First-principles data

Al2Ga2P3As [Amm2] / PET-OMat-S (machine-learned potential) / enthalpy of formation: -0.49 eV atom⁻¹
Zr2Ti2S5Se3, two-dimensional crystal / PBEsol / enthalpy of formation: -1.34 eV atom⁻¹
vaesite (nickel disulfide) / revPBE (remark: doubtful: it includes the strain energy of another functional's geometry) / enthalpy of formation: -0.11 eV atom⁻¹; vs lab value: formation enthalpy = -131.4 kJ/mol (298 K)
iron sulfarsenide [P21/c] / PBE (remark: doubtful: it includes the strain energy of another functional's geometry) / enthalpy of formation: -0.44 eV atom⁻¹
Pd2SeS3 [Pc] / rev-vdW-DF2 (remark: doubtful: it relaxed to a cell whose proportions differ from the given one's by over 8%) / enthalpy of formation: -0.37 eV atom⁻¹
rutile-type tungsten dioxide / PBEsol / enthalpy of formation: -1.96 eV atom⁻¹; vs lab value: WO2 (P21/c): formation enthalpy = -570 kJ/mol (298 K)
eta-TiNi3 / PET-OMat-S (machine-learned potential) / enthalpy of formation: -0.48 eV atom⁻¹; vs lab value: formation enthalpy = -169 kJ/mol (by direct synthesis calorimetry)
MgZnO2 [C2/m] / r2SCAN+D3(BJ) / enthalpy of formation: -2.30 eV atom⁻¹
PbMnCl2I2 [P2/m] / PBE+D3(BJ) / enthalpy of formation: -1.00 eV atom⁻¹
TiZr2SiO8 [C2/m] / r2SCAN (remark: doubtful: it includes the strain energy of another functional's geometry) / enthalpy of formation: -3.30 eV atom⁻¹
TiCo6Si3Ge3 [P3m1] / PBE / enthalpy of formation: -0.32 eV atom⁻¹
MoReS3Se [Pm] / LDA (remark: doubtful: it includes the strain energy of another functional's geometry) / enthalpy of formation: -0.73 eV atom⁻¹
YBi3O4Cl4, two-dimensional crystal / MACE-MPA-0 (machine-learned potential) / enthalpy of formation: -1.87 eV atom⁻¹
lanthanum scandate [R-3c] / r2SCAN / enthalpy of formation: -3.82 eV atom⁻¹
barium disilicide [P6/mmm] / LDA / enthalpy of formation: -0.43 eV atom⁻¹; vs lab value: BaSi2 (Pnma): formation enthalpy = -0.484 eV/atom (powder, Knudsen effusion vapour pressures)
sodium germanate [Cmc21] / PBE / enthalpy of formation: -1.77 eV atom⁻¹
Sn2GeSi [Pmm2] / r2SCAN (remark: doubtful: it includes the strain energy of another functional's geometry) / enthalpy of formation: 0.13 eV atom⁻¹
Al8P3As2Sb3 [Pm] / PET-OMAD-S (machine-learned potential) / enthalpy of formation: -0.32 eV atom⁻¹
TiTaNb4N6 [P3m1] / PBE / enthalpy of formation: -1.21 eV atom⁻¹
hexagonal argentous oxide / PBEsol (remark: doubtful: it includes the strain energy of another functional's geometry) / enthalpy of formation: 0.00 eV atom⁻¹; vs lab value: Ag2O (Pn-3m): formation enthalpy = -31.05 kJ/mol (298.15 K)
RuCo2NiSi8 [Pmmm] / PBE (remark: doubtful: it includes the strain energy of another functional's geometry) / enthalpy of formation: -0.39 eV atom⁻¹
Cd3Zn2Te5 [Imm2] / MACE-MPA-0 (machine-learned potential) / enthalpy of formation: -0.49 eV atom⁻¹
Na2AgSb [Cmcm] / r2SCAN (remark: doubtful: it includes the strain energy of another functional's geometry) / enthalpy of formation: -0.45 eV atom⁻¹
ZrHfTi2O8 [C222] / PBE / enthalpy of formation: -3.27 eV atom⁻¹